DFT results

Si2CGe (R3m), (0001)-plane biaxial strain: +4.5%, cell clamped out of plane / GFN1-xTB (tight binding) / density of states N(E) averaged over approximately E_F ± 0.2 eV 0.124 states/eV per atom / E_strained − E_unstrained 43.17 meV per atom / average of the two in-plane principal stresses (tension taken as positive) 8.459 GPa
BiSb3Te6 (R3m), biaxially strained by +1% in the (0001) plane / DFT (LDA) / calculated bandgap 0.00 eV; vs lab value: unstrained BiSb3Te6 (alloy, R-3m): band gap = 0.17 eV (FTIR absorption edge)